Simulation summary

compound & symmetry & case & method & remark & result & experiment \\
\hline
trigonal Zn2Ga & No. 164 & - & DFT-PBEsol & doubtful: the k-mesh, or the interpolation on it, may be too coarse & average DOS within approximately ±0.2 eV of the Fermi level 0.256 states/eV per atom & - \\
Mo2IrSi3 & P4/mmm & +2% biaxial strain in the (110) plane & DFT-PBEsol & without LO-TO splitting & highest-frequency Γ mode without LO–TO splitting 364 1/cm & - \\
monoclinic LiTaF6 & No. 12 & on the lattice of LiVF6 & DFT (r2SCAN) & - & frequency of the lowest Γ-point optical mode (negative values denote imaginary frequencies) -66.76 1/cm; ε∞ (isotropic average) 2.178; long-wavelength refractive index n∞ averaged over polarisation directions 1.476 & - \\
rhombohedral Ge3BiGaTe6 & No. 160 & - & rVV10 & without LO-TO splitting & highest-frequency Γ mode without LO–TO splitting 176 1/cm & - \\
monoclinic Be2Ge2P3Sb & No. 5 & - & DFT-PBEsol & - & volume per atom 19.0 Å^3/atom & - \\
Mg2CdZnTe4 & P-4m2 & +3% biaxial strain in the (110) plane, other dimensions held & DFT-PBEsol & - & calculated band gap 1.20 eV & - \\
InSb-IV & Cmcm & +2.4% uniaxial strain along [100] & DFT-PBEsol & - & calculated band gap 0.00 eV & unstrained InSb (cubic, F-43m): band gap = 0.18 eV (300 K) \\
LiBaP & P4/nmm & - & DFT-PBEsol & - & volume per atom 23.6 Å^3/atom & - \\
tetragonal Ni6Ga4AlSn & No. 139 & - & DFT-PBEsol & - & volume per atom 12.4 Å^3/atom & - \\
10H-SiC & P3m1 & at 16 GPa & r2SCAN+D4 & - & volume per atom 9.6 Å^3/atom & SiC (P3m1) at ambient pressure: volume = 10.34 Å³/atom (diffraction) \\
tetragonal TiNb2N & No. 129 & - & PET-OMat-S (machine-learned potential) & - & frequency of the lowest Γ-point optical mode (negative values denote imaginary frequencies) 81.39 1/cm & - \\
Ga2AlAsSb2 & I-4m2 & - & hybrid DFT (HSE06) & - & frequency of the lowest Γ-point optical mode (negative values denote imaginary frequencies) 60.16 1/cm & - \\
MgCd2Zn3Se6 & P3m1 & - & DFT-PBEsol & - & bulk modulus B0 56 GPa & - \\
rhombohedral Sn3SbO4F3 & No. 146 & - & DFT (LDA) & doubtful & me* 1.74 m₀ & - \\
trigonal InGa3Te3Se & No. 156 & -0.75% biaxial strain in the (0001) plane & PET-OMat-S+D3(BJ) (machine-learned potential) & - & volume per atom 29.4 Å^3/atom & - \\
Hf2Co3Al & Cmmm & - & PET-OMat-S (machine-learned potential) & - & bulk modulus B0 151 GPa & - \\
monoclinic Sn2TaSe4Te2 & No. 12 & -0.5% biaxial strain in the (001) plane & MS-B86bl & - & calculated band gap 0.00 eV & - \\
InAl3N4 & R3m & +1.2% biaxial strain in the (0001) plane & CHGNet 0.3.0 (machine-learned potential) & - & volume per atom 12.1 Å^3/atom & - \\
chalcopyrite CuBS2 & - & +1.5% biaxial strain in the (100) plane & DFT (r2SCAN) & - & static dielectric constant ε0 9.2 & - \\
rhombohedral Au5Sn & No. 155 & -0.75% uniaxial strain along [0001] & CHGNet 0.3.0 (machine-learned potential) & - & volume per atom 19.1 Å^3/atom & unstrained Au5Sn (R32): volume = 17.88 Å³/atom (diffraction) \\
tetragonal Pb2Fe2OS2F2 & No. 139 & -1% biaxial strain in the (001) plane & DFT-PBEsol & - & frequency of the lowest Γ-point optical mode (negative values denote imaginary frequencies) 47.16 1/cm & - \\
rhombohedral CsRbK2ZnSb2 & No. 160 & - & PBEsol+U & - & me* 0.24 m₀ & - \\
hexagonal LiO & P63/mmc & +4.5% shear strain between [0001] and [11-20] & DFT-PBEsol & - & frequency of the lowest Γ-point optical mode (negative values denote imaginary frequencies) 127.0 1/cm; ε∞ (isotropic average) 3.160; long-wavelength refractive index n∞ averaged over polarisation directions 1.778 & - \\
tetragonal Ti2Ge & No. 129 & - & hybrid DFT (HSE06) & - & calculated band gap 0.00 eV & - \\